DFT results

NiRhSn2 (P-3m1) | DFT (r2SCAN) | modulus of rigidity 49.9 GPa | Young's modulus 133 GPa | ν 0.33 | crystallographic density D_x 9.16 g/cc | modulus of hydrostatic compression 133 GPa | universal anisotropy index (5G_V/G_R + K_V/K_R − 6) 1.7
orthorhombic Ga₃Cu₂Y₃ (No. 63) | DFT (r2SCAN) | interband ε_2 at 3 eV 8.8 | interband ε_2 at 5 eV 8.0
monoclinic C₁₄H₁₀N₂ (No. 14) | hybrid DFT (HSE06) | calculated direct band gap 3.35 eV | calculated E_g^SOC 3.32 eV
orthorhombic ReK₂OCl₅ (No. 62) | r²SCAN+rVV10 | number of 3p electrons per potassium atom in filled states 6.0 | occupied K 3p band center relative to the valence band maximum -13.19 eV | number of 5d electrons per rhenium atom in filled states 4.7 | occupied Re 5d band center relative to the valence band maximum -4.26 eV | number of 2p electrons per oxygen atom in filled states 4.4 | occupied O 2p band center relative to the valence band maximum -5.69 eV
rhombohedral Hf₂AsTe₂ (No. 166) | r²SCAN+rVV10 | average imaginary part of the interband relative permittivity (800–2500 nm) 8.2
tetragonal Np₂Cs₃OCl₁₀ (No. 139) | r²SCAN+rVV10 | energy above hull (E_hull) 33 meV per atom | crystal binding energy relative to isolated atoms 4.13 eV per atom | crystallographic density D_x 3.90 g/cc | E_form (SOC) -2.380 eV per atom
Y3GaO6 (Cmc21) | DFT (r2SCAN) | non-SOC r2SCAN band gap 4.43 eV [measured: band gap = 5.49 eV (powder, UV-visible absorption)]
monoclinic NpHI₆ (No. 12) | r²SCAN+rVV10 shifted to the HSE06 gap | n (λ = 589 nm, E at 40° to a) 2.11 | refractive index at 589 nm at 29° to the c axis 2.12 | principal refractive index at 589 nm (30° from b) 2.36
orthorhombic IrRhCa₂Sb₂ (No. 72) | DFT (r2SCAN) | avg. Bader vol. (Ca) 14.5 Å^3 | avg. Bader vol. (Rh) 19.7 Å^3 | avg. Bader vol. (Ir) 22.4 Å^3 | avg. Bader vol. (Sb) 32.5 Å^3
orthorhombic C₆H₄F₃N (No. 19) | r²SCAN+rVV10 | formation energy -0.5 eV per atom
orthorhombic Zr₂EuLaO₇ (No. 74) | DFT (r2SCAN) | atomic volume 14 A^3/atom
C32H32CuN2O10 (P-1) | r²SCAN+rVV10 | EFG tensor eigenvalue V_zz for N -5.68 ×10²¹ V/m² | quadrupole asymmetry parameter for nitrogen 0.13 | N quadrupolar coupling constant C_Q (absolute value) 2.81 MHz | position of the highest-frequency peak in the nitrogen NQR spectrum 2.20 MHz | EFG tensor eigenvalue V_zz for Cu -5.50 ×10²¹ V/m² | quadrupole asymmetry parameter for copper 0.37